Task: estimate the PBE+D3(BJ) result for ZnCd$_2$MgTe$_4$ [I$\bar{4}$].
Answer: C$_{44}$ 14.90 GPa

Q: What does DFT (PBEsol) give for the (010) surface plane of Al$_2$B$_3$P$_5$ [Cm] (d$_{slab}$ = 6.8 Å)?
A: The theoretical bandgap energy is 0.69 eV.

Q: What does PBE+D3(BJ) give for a Sb$_\text{Sn}$ center in barium tetrafluorostannate [P4/nmm] (1 of 4 replaced)?
A: The cell parameter a is 4.406 Å, the length of lattice vector c is 10.51 Å, the average bond length at the dopant site (5 nearest neighbors) is 2.159 Å and the per-atom volume change ΔV/V$_0$ is -2.963 %.

Q: What does DFT (PBE) give for an isolated sheet of PbBrI [R3m] (2-layer stack) (remark: doubtful)?
A: The electron affinity χ is 3.82 eV.

Task: estimate the DFT (PBE) result for Cu3Sn [Pmmn].
Answer: cell parameter a 4.335 Å, b 5.497 Å, length of lattice vector c 4.913 Å, crystallographic density D$_x$ 8.775 g/cm3, average nearest-neighbour interatomic distance 2.642 Å and smallest interatomic separation 2.608 Å
Measurements on it find a = 4.32, b = 5.49, c = 4.74 Å (diffraction, on the paper's own axes) and a density of 8.9 g/cm³ (orthorhombic Cu3Ti type).

Task: estimate the PET-OMat-S (machine-learned potential) result for Hf5Zr2N7 [Immm].
Answer: bulk modulus B$_0$ 249 GPa

Task: estimate the DFT (PBE) result for the (010) surface plane of Nb$_2$AsP [Imm2] (d$_{slab}$ = 3.4 Å).
Answer: valence band maximum below the vacuum level 4.86 eV

Task: estimate the rigid-ion Morse (force field) result for Al$_4$GeO$_8$ [C2/m].
Answer: G$_{VRH}$ 97.67 GPa, Young's modulus (Voigt–Reuss–Hill average) 252.1 GPa, VRH Poisson's ratio 0.291, polycrystalline longitudinal elastic wave velocity v$_l$ 8.966 km s⁻¹, transverse elastic wave velocity in the polycrystal 4.870 km s⁻¹ and Debye temperature from elastic constants 761.9 K

Task: estimate the r2SCAN+rVV10 result for the (001) surface of B20 NiSi [P213] (8.9 Å film) (remark: doubtful: it includes the strain energy of another functional's geometry).
Answer: E$_{surf}$ 1.18 J/m²

Task: estimate the r2SCAN meta-GGA result for a V$_\text{O}^{0}$ center (12-fold site) in lanthanum lutetium oxide [P$\bar{3}$m1] (30-atom cell, chemical potentials of the pure elements) (remark: doubtful: it includes the strain energy of another functional's geometry).
Answer: defect formation energy 6.77 eV

Task: estimate the DFT (PBE) result for the (100) surface of ScGaO3 [C2/m] (6.3 Å film).
Answer: electron affinity χ 3.09 eV

Q: What does DFT-LDA give for an isolated sheet of BiSb$_3$Te$_6$ [Cm] (number of layers: 1)?
A: The electron affinity χ is 4.26 eV.

Task: estimate the r2SCAN meta-GGA result for a Vac$_\text{O}^{0}$ center (site 5 of 8) in VTaAl$_2$O$_8$ [Cm] (36-atom cell, chemical potentials of the pure elements) (remark: doubtful: it includes the strain energy of another functional's geometry).
Answer: defect formation energy 4.18 eV

Q: What does SCAN give for Zn$_2$Mg$_3$O$_5$ [Immm]?
A: The theoretical largest energy gap near the Fermi level is 2.919 eV and the theoretical HOMO-LUMO gap is 2.919 eV.

Q: What does DFT (PBE) give for the (100) surface of PtGe2 [Pnnm] (11.7 Å film)?
A: The theoretical bandgap energy is 0.00 eV.
Experiment gives bulk PtGe2 (Pnnm) a band gap of 0 eV (metallic, no gap).

Q: What does r2SCAN+rVV10 give for a Se$_\text{I}$ center in orthorhombic thallium(I) iodide (1 of 12 replaced)?
A: The cell parameter a is 4.448 Å, the b is 12.89 Å, the length of lattice vector c is 5.188 Å, the average bond length at the dopant site (7 nearest neighbors) is 3.268 Å and the per-atom volume change ΔV/V$_0$ is -2.658 %.

Task: estimate the DFT (PBE) result for a Li$_\text{i}^{0}$ center in GeSi$_3$O$_8$ [Cmmm] (24-atom cell, chemical potentials of the pure elements).
Answer: defect formation energy 2.45 eV

Q: What does PBE+D4 give for a Ga$_\text{Se}^{0}$ center (site 1 of 2) in Ga$_4$TeSe$_2$S [P3m1] (32-atom cell, chemical potentials of the pure elements) (remark: doubtful: it includes the strain energy of another functional's geometry)?
A: The defect formation energy is 2.77 eV.

Q: What does r2SCAN meta-GGA give for the (001) surface plane of NiLaMg$_2$ [Cmcm] (d$_{slab}$ = 16.5 Å)?
A: The average DOS within approximately ±0.2 eV of the Fermi level is 0.475 states/eV per atom.

Task: estimate the DFT (PBEsol) result for the (110) surface plane of zinc-blende SiGe (film thickness: 15.7 Å, termination: H).
Answer: nucleus-to-nucleus film thickness excluding hydrogen atoms 13.64 Å and d$_{min}$ (non-H atoms only) 2.382 Å

Q: What does r2SCAN meta-GGA give for an isolated sheet of gallium(II) telluride?
A: The valence band maximum below the vacuum level is 5.52 eV.

Q: What does DFT (PBEsol) give for a V$_\text{Ir}^{0}$ center in IrRe$_3$ [I4/mmm] (32 atoms per supercell)?
A: The average DOS within approximately ±0.4 eV of the Fermi level is 0.781 states/eV per atom.

Q: What does PBE+D3(BJ) give for MoSeTe [Pm]?
A: The m$_h$* (harmonic average over directions) is 1.306 m_0, the G$_{VRH}$ is 35.10 GPa, the Young's modulus (Voigt–Reuss–Hill average) is 85.02 GPa and the VRH Poisson's ratio is 0.211.

Q: What does DFT (PBEsol) give for Sn$_8$CdAu [C222]?
A: The average volume per atom is 25.7 Å³/atom.

Task: estimate the PBE+D3 result for an isolated sheet of alpha-gold monoselenide (number of layers: 1).
Answer: E$_{vac}$ − E$_F$ 5.01 eV

Task: estimate the DFT-LDA result for In$_3$AlSb$_2$As$_2$ [Cmm2] (remark: doubtful: it includes the strain energy of another functional's geometry).
Answer: enthalpy of mixing ΔH$_{mix}$ from the P$\bar{4}$3m end members AlIn$_3$As$_4$ and AlIn$_3$Sb$_4$ 23.99 meV atom⁻¹

Task: estimate the r2SCAN meta-GGA result for a Mg$_\text{Cd}^{0}$ center in CdMg$_3$O$_4$ [Pm$\bar{3}$m] (32-atom cell, chemical potentials of the pure elements) (remark: doubtful: it includes the strain energy of another functional's geometry).
Answer: defect formation energy -4.77 eV

Q: What does SCAN give for TaTiSr$_2$O$_6$ [P4/mmm]?
A: The average DOS within approximately ±0.4 eV of the Fermi level is 0.208 states/eV per atom.

Q: What does rSCAN give for the (10$\bar{1}$0) surface plane of wurtzite gallium(III) phosphide (d$_{slab}$ = 10.0 Å)?
A: The valence band maximum below the vacuum level is 5.57 eV.
Experiment gives GaP (F-43m) an ionisation energy of 6.01 eV.

Task: estimate the DFT (PBE) result for the (11$\bar{2}$0) surface plane of β-Zr$_2$N$_2$S (d$_{slab}$ = 7.1 Å).
Answer: electron affinity χ 3.86 eV

Q: What does DFT-LDA give for PdLi$_2$H$_4$ [I4/mmm]?
A: The C$_{13}$ is 10.53 GPa, the C$_{33}$ is 74.38 GPa, the C$_{44}$ is 4.95 GPa and the VRH Poisson's ratio is 0.329.

Q: What does DFT (PBEsol) give for FeLiP [P4/nmm]?
A: The average DOS within approximately ±0.4 eV of the Fermi level is 0.567 states/eV per atom.